DD-RSH-CAM run on α-tellurium dioxide [P41212], (001) biaxial strain, ε∥ = +3%, ε⊥ = 0 finished: computed Eg^dir = 4.758 eV, median energy of optical excitations = 8.101 eV; vs experiment: unstrained TeO2 (alpha-TeO2 (paratellurite), P41212): smallest direct gap = 3.79 eV (powder, diffuse reflectance spectroscopy)
SCC-DFTB+LJ (tight binding) run on C20H20S2 [P-1], at a pressure of 2 GPa finished: computed Eg^dir = 2.736 eV